Simulation summary

Crystal  Space group  Case  Functional  Remark  Calculated band gap [eV]  experiment
MgZn4Se3Te2  Cm  -  r2SCAN+SOC  -  1.63  -
CsNaY2Se4  P-6m2  -  r2SCANh  -  2.81  -
monoclinic AuGa2Mg4Pt3  C2, #5  (001) in-plane biaxial strain of +3%  hybrid DFT (HSE06)  -  0.00  -
orthorhombic F3H2P  Cmcm, #63  at p = 2 GPa  rVV10  -  6.14  -
monoclinic As2In2KORb  Cm, #8  +0.75% shear deformation between [010] and [100]  SOGGA  -  0.79  -
rhombohedral SSeSr2  R3m, #160  -  hybrid DFT (HSE06)  -  3.31  -
monoclinic OS5SrTa2  Cm, #8  under uniaxial strain of +1% in the [001] direction  r2SCAN50  -  4.47  -
tetragonal I6K2Po  I4/m, #87  -  LDA (VWN)  -  1.73  -
trigonal ClCoO6Sr  P312, #149  -  DD-RSH-CAM  -  5.98  -
trigonal CdO6SnTe  P312, #149  lattice parameters set to CdGeTeO6 values  hybrid DFT (HSE06)  -  3.93  -
K2CdBrCl3  Cm  -  LAK  -  4.24  -
tetragonal InSr4Zn  P4/mmm, #123  under uniaxial strain of -2.4% in the [001] direction  hybrid DFT (HSE06)  -  0.00  -
LiO  P42/mnm  at 20 GPa  hybrid DFT (HSE06)  -  5.81  LiO (P63/mmc) at ambient pressure: optical gap = 3.0 eV (powder, 295 K, UV/Vis diffuse reflectance)
Ca4TeSe3  R-3m  -  hybrid DFT (HSE06)  -  2.32  -
tetragonal Al2MoNi3  P4/mmm, #123  -  HSE12  -  0.00  -
orthorhombic Br5ClRb2V2  Amm2, #38  -  r2SCAN+rVV10  not the ground state  1.49  -
trigonal KLaSe2  P-3m1, #164  -  B3LYP  -  3.55  -
In5GaS8  I-4  at 2 GPa  r2SCAN+SOC  -  0.00  -
trigonal Ba3S2Te  P-3m1, #164  lattice parameters set to Pb3S2Te values  r2SCANh  -  1.70  -
hexagonal C2GaV3  P6_3/mmc, #194  -  hybrid DFT (HSE06)  -  0.00  -
orthorhombic NbO5V  Pnma, #62  -  hybrid DFT (HSE06)  -  3.34  -
trigonal O6Sc3Y  P3m1, #156  -  optB88-vdW  -  3.41  -
orthorhombic H5KNa2Zn  Immm, #71  (001) in-plane biaxial strain of -0.5%  WC  -  0.81  -
orthorhombic PdRb2SeTe  Imm2, #44  -  DFT (PBEsol)  -  0.76  -